C22H17N (C2): calculated and measured properties

Volume
- calculated, r2SCAN+D3(BJ)-ATM: 9.435 Å³/atom
- calculated, rVV10: 9.34 Å³/atom
- calculated, r2SCAN+rVV10: 9.28 Å³/atom
- calculated, HSE06+D3: 9.562 Å³/atom
- calculated, PET-OMAD-S+D3(BJ) (machine-learned potential): 8.996 Å³/atom
- calculated, r2SCAN+D3(BJ): 9.325 Å³/atom
- expt.: 9.67 Å³/atom (133 K, diffraction)